Calculated properties

When the point defect As_P in hexagonal PdWP2 (space group P63/mmc, hexagonal) (1/16 substitution) is calculated with SG4, the energy of substitution is 0.64 eV.
We ran PBE0@PBE on the (11-20) facet of hexagonal Ba2TlPCl2 (space group P-6m2, hexagonal) (6.6 Å thick film) and found that its computed minimum direct band gap is 1.506 eV.
We ran HSE06 on BaGa4O7 (space group Pmn21) and found that its computed max. energy gap near EF is 4.638 eV and its computed highest occupied to lowest unoccupied eigenvalue gap is 4.638 eV.
When orthorhombic Cu3Ag3Sn2 (space group Pmm2, orthorhombic) is calculated with HSE06, the D(E) averaged from about 0.4 eV below to about 0.4 eV above EF is 0.213 states/eV per atom.
We ran r2SCAN on the neutral point defect Vac_O (next to 1 Hf and 1 Mo) in trigonal Ba3Hf2MoO9 (space group P-3m1, trigonal) (30-atom cell, chemical potentials of the pure elements) (remark: doubtful) and found that its formation energy is 5.75 eV.
We ran MS1 on triclinic Be2SnSiSb2As2 (space group P1, triclinic) and found that its directional harmonic mean hole mass ⟨1/mh*⟩⁻¹ is 0.177 m0 and its formation energy referenced to the I-4 phases of Be2SnSiAs4 and Be2SnSiSb4 is 17.91 meV atom⁻¹.
When the point defect W_Ta in rhombohedral KLa2TaO6 (space group R3, rhombohedral) (1/4 substitution) is calculated with PBEsol, the energy of substitution is 3.36 eV.
As measured, Sb2Se3 (Pnma) has a volume of 27.09 Å³/atom (diffraction). We ran rev-vdW-DF2 on orthorhombic Sb2Se3 and found that its volume per atom is 27.4 Å³ per atom.